Simulation summary

According to r2SCAN, the CsKSnS3(110) surface (C2/m) has a γ_surf of 0.16 J m-2.
At the r2SCAN level, PtCdSi (P4/nmm) shows a density ρ of 10.04 g/cm3, an E_compound − E_competing phases of -14 meV/atom, an energy of cohesion of 4.28 eV/atom and a total DOS at the Fermi energy of 0.33 per eV per atom.
At the r2SCAN level, MnFe3Al4 (P4/mmm) shows a modulus of rigidity of 71 GPa and a Young modulus of 181 GPa.
According to r2SCAN+rVV10, La4SnTe3 (I4/mmm) has an incompressibility of 58 GPa.
At the r2SCAN level, LaZrIr (P4/nmm) shows an atomic volume of 24.9 Å3/atom.
According to PBE0, Ca4Al2Si2O11 (C2) has a calculated Eg (direct) of 7.35 eV, a density ρ of 3.62 g/cm3 and an E_compound − E_competing phases of 54 meV/atom.
According to HSE06, paratellurite (tellurium dioxide) has a calculated energy band gap of 4.21 eV. Experiment gives TeO2 (P43212) an optical gap of 3.75 eV (α).
According to r2SCAN, thulium aluminum garnet (Tm3Al5O12) (remark: 4f moments left out) has a total magnetic moment per atom of 0.00 μB/atom.
According to r2SCAN+rVV10, BaTi5O11 (barium pentatitanate) (P2_1/c) has a total magnetic moment per atom of 0.00 μB/atom.
At the r2SCAN+rVV10 level, LaWBO6 (P2_1) shows a density ρ of 6.25 g/cm3, an E_compound − E_competing phases of 11 meV/atom and an energy of cohesion of 6.95 eV/atom.
According to r2SCAN, LaHgGa (P6_3mc) has a total magnetic moment per atom of 0.00 μB/atom.
At the r2SCAN+rVV10 level, Cu2InBSe4 (I-4) shows an elongation of the Wulff polyhedron of 1.23, a particle flatness (Wulff model) of 1, a fractional area of the dominant set of symmetry-equivalent faces on the Wulff polyhedron of 57 %, a Wulff-averaged surface energy of 0.493 J m-2, a formation energy of a 5 nm nanoparticle of -0.255 eV/atom and a Wulff crystal sphericity of 0.92.
According to the study of adsorption in HSE06+D4 (starting from r2SCAN's structures), the Nb5Ge3B(0001) surface (P6_3/mcm) has an energy of adsorption of nitrogen from D4-corrected HSE06 of -1.91 eV.
At the G0W0 with spin-orbit coupling level, lithium niobite (LiNbO2) shows a calculated energy band gap of 2.39 eV.
According to HSE06, Sc2S3 (scandium(III) sulfide) (Fddd) has a total magnetic moment per atom of 0.00 μB/atom.
At the the study of a defect (r2SCAN, against HSE06's band edges) level, neon in an interstitial position (Ne_i) in GeS2 (germanium disulfide) (I-42d) shows a mid-gap defect formation energy in the most favourable chemical-potential limit of 1.04 eV and an interstitial E_f at EF = Eg/2 (elemental chemical potential) of 1.04 eV.
According to r2SCAN, the Mg17Zn9RuO27(02-21) surface (R3m) (remark: may be polar) has a γ_surf of 2.10 J m-2.
At the r2SCAN level, MgZr2O5 (Cmcm) shows a calculated Eg (direct) of 5.03 eV.
At the r2SCAN level, Ni3IrSi8 (Pm-3m) shows a heat of formation of -0.41 eV/atom.
According to r2SCAN+U, a neutral nickel vacancy defect (VNi) in Ni5ZrO4(BO3)2 (Pnma) (nickel-rich environment) has a formation energy E_f of 3.78 eV.
According to r2SCAN, Cd3Te2S (Imm2) has an optical dielectric constant calculated with r2SCAN of 6.95.
At the PBEsol level, the W2Si(011) surface (Fddd) shows a γ_surf of 2.88 J m-2.
At the r2SCAN level, Cu6MgO8 (Fm-3m) shows a density ρ of 4.86 g/cm3, an E_compound − E_competing phases of 16 meV/atom, an energy of cohesion of 4.19 eV/atom and a total DOS at the Fermi energy of 0.17 per eV per atom.
At the r2SCAN+rVV10 level, wurtzite InSb (P63mc) shows an atomic volume of 34.7 Å3/atom. As measured, InSb (F-43m) has a volume of 33.85 Å³/atom (diffraction).